Computed values

Task: estimate the PBE result for TaTiSi<sub>2</sub> (P2<sub>1</sub>/m, No. 11).
Answer: ΔH<sub>f</sub> -0.61 eV atom⁻¹

Q: What does r2SCAN give for AlGaMgO<sub>4</sub> (R3m, No. 160)?
A: The electron effective mass m* is 0.34 m_0.

Q: What does PBEsol give for BaGe (Cmcm, No. 63) (uniaxial strain ε = +1% along [001])?
A: The maximum distance from Ge to its first-shell neighbors is 2.635 Å and the average Poisson strain is -0.207 %.

Task: estimate the PBE result for ordered CaS<sub>0.5</sub>Se<sub>0.5</sub> (P-6m2, No. 187).
Answer: lowest Γ-point phonon frequency excluding acoustic modes (imaginary reported as negative) 99.29 cm⁻¹ and mean electronic dielectric constant ε<sub>∞</sub> 4.175

Task: estimate the HSE06 result for vacancy-ordered double perovskite Cs<sub>2</sub>TiCl<sub>6</sub> (at 2 GPa).
Answer: theoretical energy gap 3.56 eV
When Cs2TiCl6 (Fm-3m) is measured, the optical gap is 2.54 eV (film, optical absorption onset).

Q: What does PBE give for LuAlS<sub>3</sub> (C2/m, No. 12)?
A: The D<sub>calc</sub> is 4.698 g/cc, the average nearest-neighbour interatomic distance is 2.450 Å, the length of lattice vector a is 13.48 Å, the lattice constant b is 3.766 Å, the lattice parameter c is 8.634 Å and the lattice angle β of the conventional cell is 106.0 deg.

Task: estimate the LDA result for L12 MnPt<sub>3</sub> (Pm-3m, No. 221).
Answer: magnetic moment 1.02 μB/atom
In the lab, MnPt3 (Pm-3m) shows a net moment of 1.01 μB/atom (give or take 0.08, on a bulk sample).

Q: What does SevenNet-0 (machine-learned potential) give for LiGaSn<sub>2</sub>O<sub>6</sub> (R3, No. 146)?
A: The volume is 11.4 Å³/atom.

Q: What does GW (G₀W₀@PBE) give for ordered BeSe<sub>0.25</sub>Te<sub>0.75</sub> (P-4m2, No. 115)?
A: The theoretical energy gap is 2.78 eV.

Task: estimate the TPSS result for hcp Ir (P6<sub>3</sub>/mmc, No. 194).
Answer: DOS within ~0.2 eV of E<sub>F</sub> 1.164 states/eV per atom and avg. Fermi velocity v<sub>F</sub> 5.465 10⁵ m/s

Q: What does HSE06 give for zincblende AlAs?
A: The theoretical direct band gap is 2.602 eV.
In experiments on it, the smallest direct gap is 3.03 eV (zinc blende, 300 K).

Task: estimate the BLYP+D3(BJ) result for Ba2Si (Fm-3m).
Answer: B<sub>0</sub> 25 GPa

Q: What does PBE give for MgZnSi<sub>2</sub>N<sub>4</sub> (Pc, No. 7)?
A: The volume is 10.7 Å³/atom.

Task: estimate the HSE06@PBE result for a 2D sheet of GeSSe.
Answer: theoretical direct band gap 1.399 eV

Task: estimate the PBEsol result for Cu<sub>6</sub>RuPdN<sub>2</sub> (P4/mmm, No. 123).
Answer: DOS within ~0.2 eV of E<sub>F</sub> 0.504 states/eV per atom, spin polarization near E<sub>F</sub> -64.34 % and maximum site-projected spin moment 1.309 μB

Q: What does PBEsol give for ordered InP<sub>0.5</sub>As<sub>0.5</sub> (P-4m2, No. 115)?
A: The C44 is 37.79 GPa, the Poisson's ratio (Hill) is 0.296, the estimated Vickers hardness (empirical correlation) is 4.293 GPa, the polycrystalline longitudinal sound velocity is 4.342 km/s, the shear sound speed (polycrystalline) is 2.336 km/s and the Θ<sub>D</sub> (elastic) is 259.7 K.

Q: What does mBJ give for cubic perovskite KNiF<sub>3</sub> (Pm-3m, No. 221)?
A: The electron effective mass m* is 2.98 m_0.

Task: estimate the PBE+D4 result for BiTe (P-3m1, No. 164) (under +1.5% shear between [0001] and [1-100]).
Answer: elastic strain energy 0.935 meV/atom and shear stress 0.599 GPa

Q: What does PBEsol give for hexagonal Li<sub>3</sub>Sb (remark: without LO-TO splitting)?
A: The maximum zone-center phonon frequency (no LO-TO splitting) is 424 cm⁻¹.

Task: estimate the LDA result for Cr (Im-3m) (remark: doubtful).
Answer: C44 104.5 GPa, Poisson's ratio (Hill) 0.309, polycrystalline longitudinal sound velocity 7.886 km/s, shear sound speed (polycrystalline) 4.143 km/s and Θ<sub>D</sub> (elastic) 623.7 K
Measurements on it find a C44 of 100.8 GPa (single crystal, 300 K), a Poisson's ratio of 0.21 (293 K), a longitudinal speed of sound of 6.65 km/s (polycrystal, 293 K), a transverse speed of sound of 3.992 km/s (298 K, quasi-isotropic) and a Debye temperature of 630 K (calorimetric, low-temperature limit).

Q: What does MACE-MPA-0 (machine-learned potential) give for CsH<sub>2</sub>PO<sub>3</sub>Te (Cm, No. 8)?
A: The B<sub>0</sub> is 19 GPa.

Q: What does r2SCAN give for BaFe<sub>2</sub>PbO<sub>6</sub> (P4/mmm, No. 123)?
A: The maximum site-projected spin moment is 3.322 μB.

Task: estimate the PBE+D3(BJ) result for face-centered cubic Ag.
Answer: C44 53.04 GPa, Poisson's ratio (Hill) 0.360, polycrystalline longitudinal sound velocity 3.857 km/s, shear sound speed (polycrystalline) 1.804 km/s and Θ<sub>D</sub> (elastic) 235.7 K
In experiments on it, the C44 is 46.1 GPa (A1, single crystal, 298 K, adiabatic), the Poisson's ratio is 0.367 (fcc), the longitudinal speed of sound is 3.6 km/s (isotropic), the transverse speed of sound is 1.59 km/s (polycrystal, 293 K) and the Debye temperature is 212 K.

Task: estimate the PBE result for ordered In<sub>0.75</sub>Ga<sub>0.25</sub>P (P-43m, No. 215) (uniaxial strain ε = -1% along [110]).
Answer: theoretical energy gap 0.60 eV
In experiments on In0.75Ga0.25P (P63mc), the band gap is 1.6 eV (nanostructure, 10 K, photoluminescence assigned to band-to-band emission).

Task: estimate the r2SCAN result for FeSe (P4/nmm, No. 129) (remark: not the ground state; doubtful).
Answer: DOS within ~0.2 eV of E<sub>F</sub> 0.689 states/eV per atom and avg. Fermi velocity v<sub>F</sub> 2.574 10⁵ m/s

Q: What does PET-OMat-S (machine-learned potential) give for TiFePt2Ni4 (Pmmm) (remark: without LO-TO splitting)?
A: The maximum zone-center phonon frequency (no LO-TO splitting) is 267 cm⁻¹.

Task: estimate the rigid-ion Morse (force field) result for Sr2TiSnO6 (P4/mmm) (at 2.5 GPa).
Answer: volume 12.6 Å³/atom

Task: estimate the PBE result for SrIn<sub>2</sub> (P6<sub>3</sub>/mmc, No. 194) (uniaxial strain ε = +2% along [1-100]).
Answer: average Poisson strain -0.505 %

Task: estimate the SevenNet-l3i5 (machine-learned potential) result for Ag<sub>2</sub>TaNbO<sub>6</sub> (R-3, No. 148).
Answer: Voigt–Reuss–Hill shear modulus 60.23 GPa, VRH Young's modulus 161.4 GPa, C11 255.0 GPa, C12 113.7 GPa, C13 133.0 GPa and C33 237.9 GPa

Q: What does rev-vdW-DF2 give for cubic double perovskite Ba<sub>2</sub>CaOsO<sub>6</sub>?
A: The ΔH<sub>f</sub> is -2.51 eV atom⁻¹.

Task: estimate the r2SCAN result for anhydrite (CaSO4) (Cmcm) (+1.6% uniaxial strain along [100]).
Answer: theoretical direct band gap 7.362 eV

Q: What does PBE give for CuBiSCl<sub>2</sub> (Cmcm, No. 63)?
A: The volume is 22.7 Å³/atom.
In the lab, it shows a volume of 21.81 Å³/atom (diffraction).